Within rVV10, PtCl3I [C2/m] (-2.4% biaxial strain in the (001) plane) is found to have a total energy per atom referenced to zero strain of 6.162 meV/atom and a mean in-plane normal stress in the tension-positive convention of -1.690 GPa.
Within MS1, Cl6 Lu1 Rb3 [R3̄, rhombohedral] is found to have a mean atomic volume of 35.6 A^3/atom.
Within r2SCAN, As1 Ga2 In3 P4 [Imm2, orthorhombic] is found to have a conduction-band effective mass of 0.08 m₀.
Within PBEsol, Ag1 Zn2 Zr3 [P4/mmm, tetragonal] (under biaxial strain of +1.6% in the (001) plane) is found to have a wavenumber of the lowest-lying optical phonon at the Brillouin zone centre (negative if imaginary) of 82.17 1/cm.
C2 Ge1 Si1 [R3m, rhombohedral] (external pressure of 20 GPa) was studied in GFN1-xTB (tight binding), where its mean atomic volume equals 11.1 A^3/atom.
Ag2InScO4 [P-3m1] was studied in PBEsol, where its G_Hill equals 35.49 GPa, its Young's modulus (Voigt–Reuss–Hill average) equals 97.67 GPa, its single-crystal elastic constant C11 equals 191.2 GPa, its single-crystal elastic constant C12 equals 71.89 GPa and its single-crystal elastic constant C13 equals 90.99 GPa.
rock-salt ZrN [Fm-3m] (-3% uniaxial strain along [111]) was studied in r2SCAN, where its DOS near EF (about ±0.2 eV) equals 0.311 states/eV per atom, its mean carrier speed at the Fermi energy equals 10.45 10⁵ m/s, its direction-averaged Drude plasma frequency equals 8.839 eV, its unscreened plasma energy in the basal plane equals 8.818 eV, its bare c-axis plasma frequency ωp,c equals 8.883 eV and its ρ × λ (directional average) equals 6.875 10⁻¹⁶ Ω m². Experimentally, ZrN (Fm-3m) has a plasma energy of 8.08 eV (film, Drude-Lorentz fit to a published dielectric function) and a plasma energy of 7.66 eV (film, 295 K, Drude-Lorentz fit to published optical spectra).
Within r2SCAN, Ag2 As1 S4 Zn1 [I4̄2m, tetragonal] is found to have a mean atomic volume of 22.2 A^3/atom.